Simulation summary

GGA-PBE predicts that trigonal Hf1 Mo1 N2 (space group P-3m1) (under biaxial strain of -2% in the (11-20) plane) (remark: doubtful) has a mean Fermi velocity of 3.353 10⁵ m/s.
PBE+D3(BJ) gives hexagonal P1 Se4 V1 (space group P-6m2) a density of states within about 0.2 eV of the Fermi level of 0.325 states/eV per atom, a spin polarisation near the Fermi level of -17.95 % and a largest spin moment on one atom of 0.866 μB.
r2SCAN meta-GGA gives Ta2NbN3 (space group P-6m2) (remark: doubtful: it includes the strain energy of another functional's geometry) an energy relative to the P63/mmc order of 2.534 meV/atom.
SCAN gives orthorhombic Al3 B5 C1 (space group Amm2) a density of states within about 0.2 eV of the Fermi level of 0.155 states/eV per atom.
GGA-PBEsol gives tetragonal Hf1 Mo2 O8 V1 (space group P-4m2) a net magnetic moment of 0.09 μB per atom.
GW (G0W0@PBE) predicts that rock-salt CsH (space group Fm-3m) has a computed band gap of 4.22 eV. In experiments on CsH (Fm-3m), the band gap is 4.4 eV (at zero pressure).
PET-MAD-S 1.6 (machine-learned potential) gives tetragonal Al1 In2 Lu1 (space group P4/mmm) a formation energy of -0.39 eV per atom.
SevenNet-l3i5 (machine-learned potential) predicts that orthorhombic Ni1 Pd2 Si6 (space group Immm) has a volume of 15.2 Å³ per atom.
PET-OMat-S (machine-learned potential) gives hexagonal Se1 Sn1 (space group P6_3/mmc) a lowest optical phonon at the zone centre (negative if imaginary) of -60.83 cm⁻¹.
PW91 gives Au5Sn (space group R32) a formation energy of -0.04 eV per atom. Measurements on it find a formation enthalpy of -34.8 kJ/mol (ζ′, hcp).
GGA-PBE gives orthorhombic Au1 O6 Sb1 Sn2 (space group Pmm2) a computed band gap of 0.46 eV.
GGA-PBE gives Cr4AlSnC2 (space group P-6m2) (+2.4% biaxial strain in the (0001) plane, other dimensions held) a net magnetic moment of 0.50 μB per atom.
PET-OMat-S (machine-learned potential) gives t-Te (uniaxial strain ∥ [11-20]: -1.6%) (remark: doubtful: it relaxed to a cell whose proportions differ from the given one's by over 8%) an energy relative to the unstrained cell of 0.324 meV/atom and a uniaxial stress, positive in tension of -0.158 GPa.
SCAN predicts that rhombohedral K4 P2 Zn1 (space group R-3m) (+4.5% [0001]/[1-100] shear strain) has a computed smallest direct gap of 1.399 eV.
PET-OMat-S+D3(BJ) (machine-learned potential) predicts that 2H-WSe2 (space group P63/mmc) (-2% biaxial strain in the (0001) plane) (remark: without LO-TO splitting) has a highest zone-center phonon frequency of 309 cm⁻¹. As measured, unstrained WSe2 (P63/mmc) has a highest zone-centre phonon of 310 cm⁻¹ (resonant Raman scattering).
MACE-MPA-0 (machine-learned potential) gives orthorhombic Hf2 Nb1 O8 Zr1 (space group Pmm2) a lowest optical phonon at the zone centre (negative if imaginary) of -57.19 cm⁻¹.
PET-OMat-S (machine-learned potential) predicts that rhombohedral Mo6 Ni1 S8 (space group R-3) (at 12 gigapascals) has a volume of 15.8 Å³ per atom.
HSE06@PBE gives orthorhombic O3 Sn1 Sr1 (space group Imma) a computed band gap of 2.97 eV. When O3 Sn1 Sr1 (Pnma) is measured, the optical gap is 4.1 eV (roughly, an indirect gap, at an unstated temperature).
GGA-PBE gives an ultrathin sheet of S3 Sb2 Sc2 Se1 Te2 (remark: doubtful) an electron affinity of 4.60 eV.
r2SCAN meta-GGA predicts that orthorhombic Co1 Mn1 Ni1 Pt1 (space group Pmmm) has a computed band gap of 0.00 eV.
vdW-DF-cx predicts that trigonal Hf1 O6 Sn1 Zr1 (space group P3m1) has a hole mass (harmonic mean over directions) of 0.970 m_e.
PBE+D3(BJ) predicts that lithium formate monohydrate (LiCH3O3) (under biaxial strain of -1.5% in the (001) plane) has a computed band gap of 5.19 eV.
PET-OMat-S (machine-learned potential) gives rhombohedral K1 O8 Sb1 V2 (space group R-3) an elastic constant C44 of 18.17 GPa, a Poisson's ratio (Hill average) of 0.040, a longitudinal speed of sound in a polycrystal of 3.994 km/s, a transverse speed of sound in a polycrystal of 2.764 km/s and an elastic Debye temperature of 349.3 K.
TPSS predicts that rhombohedral F1 Ni1 V1 (space group R3m) (under biaxial strain of -1.5% in the (0001) plane) has a density of states within about 0.2 eV of the Fermi level of 0.893 states/eV per atom and a mean Fermi velocity of 2.873 10⁵ m/s.
SCAN gives orthorhombic Au1 Pd1 (space group Imm2) (remark: doubtful: it includes the strain energy of another functional's geometry) an energy relative to the P4/nmm order of -33.03 meV/atom.
HSEsol gives monoclinic Ge5 N8 Sn1 (space group Pm) a computed band gap of 3.02 eV.
PET-OMAD-S (machine-learned potential) gives monoclinic Ag1 Au5 (space group P2/m) (under biaxial strain of +1.2% in the (001) plane) a volume of 17.0 Å³ per atom.
MACE-MPA-0 (machine-learned potential) gives trigonal Hg2 S3 Se1 Zn2 (space group P3m1) a shear modulus (Hill average) of 19.95 GPa, a Young's modulus (Hill average) of 53.23 GPa, an elastic constant C11 of 78.86 GPa, an elastic constant C12 of 40.87 GPa, an elastic constant C13 of 35.45 GPa and an elastic constant C33 of 102.4 GPa.
vdW-DF-cx predicts that rhombohedral Ga1 In1 P2 (space group R-3m) has a density of states within about 0.2 eV of the Fermi level of 0.559 states/eV per atom.
GGA-PBE predicts that tetragonal Hf1 O4 Zr1 (space group P-4m2) (under biaxial strain of +0.8% in the (001) plane) has a strain normal to the (001) plane of -0.314 %.
DFT-LDA gives Heusler TiCo2Sn (space group Fm-3m) a net magnetic moment of 0.38 μB per atom. Measurements on it find a saturation moment per atom of 0.49 μB.
GGA-PBEsol gives orthorhombic Li1 S2 Sb1 (space group Pmmm) (remark: without LO-TO splitting) a highest zone-center phonon frequency of 425 cm⁻¹.